Computed values

DFT-PBEsol run on In₃Pd₂ [P3̄m1], -2% uniaxial strain along [11-20] finished: atomic volume = 19.5 Å³/atom
r2SCAN+D3(BJ) run on CaSnO3 [Pnma] finished: atomic volume = 12.3 Å³/atom [measured: volume 12.42 Å³/atom (diffraction)]